DFT-LDA run on MgZn3O4 [No. 215] finished: bulk modulus K = 153 GPa
DFT (PBEsol) run on SrCd3F8 [Pm-3m] finished: bulk modulus K = 99 GPa
PET-OMat-S (machine-learned potential) run on Suzuki-type Na6MnCl8 finished: bulk modulus K = 21 GPa
PET-OMAD-S (machine-learned potential) run on TiHfCN [No. 99] finished: bulk modulus K = 248 GPa
SevenNet-l3i5 (machine-learned potential) run on Li4Al3GaO8 [No. 1] finished: bulk modulus K = 89 GPa
DFT (PBE) run on MgCdGe2As4 [No. 82] finished: bulk modulus K = 52 GPa
SevenNet-l3i5 (machine-learned potential) run on In2Ga4PSbAs4 [Pm] finished: bulk modulus K = 53 GPa
DFT (PBE) run on GeCu2O4 [No. 121] finished: bulk modulus K = 88 GPa
MACE-MPA-0 (machine-learned potential) run on Pd2CdHg3Al2 [No. 6] finished: bulk modulus K = 49 GPa
PET-OMAD-S (machine-learned potential) run on In8TeSeS6 [No. 8] (remark: doubtful: it relaxed to a cell whose proportions differ from the given one's by over 8%) finished: bulk modulus K = 29 GPa
GFN1-xTB (tight binding) run on GeSi9 [Cm] finished: bulk modulus K = 83 GPa
SevenNet-0 (machine-learned potential) run on Al2InGaO6 [No. 146] finished: bulk modulus K = 189 GPa
DFT-LDA run on Ba2ZrSnO6 [No. 225] finished: bulk modulus K = 172 GPa
PET-OMat-S (machine-learned potential) run on Co5NiCu2 [P2/m] finished: bulk modulus K = 183 GPa
MACE-MPA-0 (machine-learned potential) run on AgInTe2 [P-4m2] finished: bulk modulus K = 35 GPa; vs expt.: AgInTe2 (I-42d): bulk modulus 34.01 GPa (powder)
PET-OMat-S (machine-learned potential) run on AlGa5As6 [No. 8] finished: bulk modulus K = 61 GPa
DFT (PBEsol) run on Al4As3P [No. 221] finished: bulk modulus K = 93 GPa
DFT (PBEsol) run on ScAl2In3N6 [No. 8] finished: bulk modulus K = 155 GPa
PET-OMat-S (machine-learned potential) run on Al3As2P [No. 9] finished: bulk modulus K = 72 GPa
SevenNet-0 (machine-learned potential) run on Al4PAs2Sb [No. 160] finished: bulk modulus K = 65 GPa
PET-OMat-S (machine-learned potential) run on Ru2NiCu [No. 166] finished: bulk modulus K = 218 GPa
PBE+D3(BJ) run on HfZrCl8 [P2] finished: bulk modulus K = 12 GPa
MACE-MPA-0 (machine-learned potential) run on Cd2Hg3Se2Te3 [No. 8] finished: bulk modulus K = 36 GPa
MACE-MPA-0 (machine-learned potential) run on Sb4PO4Cl [C2/m] finished: bulk modulus K = 29 GPa